{"formula": "WO3", "sg": "#221", "xc": "PBEsol+U", "calculated direct band gap [eV]": 2.253, "expt.": "WO3 (P21/c): smallest direct gap 3.5 eV (direct optical gap, photoelectrochemical)"}
{"formula": "Ta3VO10", "sg": "#6", "xc": "PBE0", "calculated direct band gap [eV]": 3.724}
{"formula": "NaZnVO4", "sg": "#63", "xc": "DFT-PBEsol", "calculated direct band gap [eV]": 3.213}
{"formula": "rock-salt NaF", "sg": "Fm-3m", "case": "+2% biaxial strain in the (001) plane", "xc": "GLLB-SC", "calculated direct band gap [eV]": 12.34, "expt.": "unstrained NaF (Fm-3m): band gap 11.9 eV"}
{"formula": "Pb2SnTiO6", "sg": "#99", "case": "ε_[100] = -3%, uniaxial", "xc": "DFT-HSE06", "calculated direct band gap [eV]": 3.406}
{"formula": "rutile SnO2", "sg": "P42/mnm", "case": "+1.6% biaxial strain in the (001) plane", "xc": "revTPSS", "calculated direct band gap [eV]": 0.877, "expt.": "unstrained SnO2 (P42/mnm): band gap 3.5 eV (approximate)"}
{"formula": "Mo2Se3Te", "sg": "#156", "case": "-1.5% uniaxial deformation along [11-20], cell otherwise fixed", "xc": "HSE06@PBE", "calculated direct band gap [eV]": 1.760, "expt.": "Mo2Se3Te (alloy, P63/mmc): optical gap 1.42 eV (1 layer, photoluminescence peak)"}
{"formula": "Ge5Si3", "sg": "#6", "xc": "DFT-PBEsol", "calculated direct band gap [eV]": 0.197}
{"formula": "half-Heusler LuNiSb", "xc": "DFT-HSE06", "calculated direct band gap [eV]": 1.666}
{"formula": "HfTiO4", "sg": "#65", "xc": "PBEsol+U", "calculated direct band gap [eV]": 2.615}
{"formula": "GeSi2N4", "sg": "#74", "case": "biaxial ε∥ = +1.6%, (001) plane", "xc": "HSE06@PBE", "calculated direct band gap [eV]": 2.970}
{"formula": "AlF3", "sg": "Pm-3m", "case": "started as Pm-3m", "xc": "GW (G₀W₀@PBEsol)", "calculated direct band gap [eV]": 13.06, "expt.": "AlF3 (R-3c): band gap 11.0 eV (approximate value)"}
{"formula": "LiBiCr4O8", "sg": "#119", "case": "ε_[100] = +1.2%, uniaxial", "xc": "DFT-PBEsol", "calculated direct band gap [eV]": 1.145}
{"formula": "cubic SrZrO3", "sg": "#221", "xc": "revPBE", "calculated direct band gap [eV]": 3.658}
{"formula": "Ga3AlP4", "sg": "#156", "case": "ε_[0001] = -1%, uniaxial", "xc": "HSE06@PBE", "calculated direct band gap [eV]": 2.237}
{"formula": "ScGe2SbTe5", "sg": "#156", "case": "biaxial ε∥ = -3%, (0001) plane", "xc": "DFT (LDA)", "remark": "doubtful: the gap is so narrow that the bands may be crossed or inverted", "calculated direct band gap [eV]": 0.249}
{"formula": "tetragonal BaWO4", "xc": "HSE06@PBE", "calculated direct band gap [eV]": 6.545}
{"formula": "cubic SnTiO3", "xc": "B3LYP", "calculated direct band gap [eV]": 2.435}
{"formula": "In2Ga3P4As", "sg": "#44", "case": "biaxial ε∥ = -0.8%, (010) plane", "xc": "DFT-PBE", "calculated direct band gap [eV]": 0.709}
{"formula": "TiSeTe", "case": "two-dimensional structure", "xc": "DFT-PBE", "remark": "doubtful: the gap is so narrow that the bands may be crossed or inverted", "calculated direct band gap [eV]": 0.127}
{"formula": "In2AlP2As", "sg": "#8", "case": "ε_[010] = +2%, uniaxial", "xc": "PBE0", "calculated direct band gap [eV]": 2.445}
{"formula": "GeSi5N8", "sg": "Pm", "case": "+0.75% biaxial strain in the (001) plane", "xc": "HSE06@PBE", "calculated direct band gap [eV]": 5.703}
{"formula": "SiSn", "sg": "#186", "xc": "DFT-PBE", "remark": "doubtful: the gap is so narrow that the bands may be crossed or inverted", "calculated direct band gap [eV]": 0.107}
{"formula": "LaYAl2S6", "sg": "#155", "case": "biaxial ε∥ = -2.4%, (0001) plane", "xc": "HSE06@PBE", "calculated direct band gap [eV]": 2.399}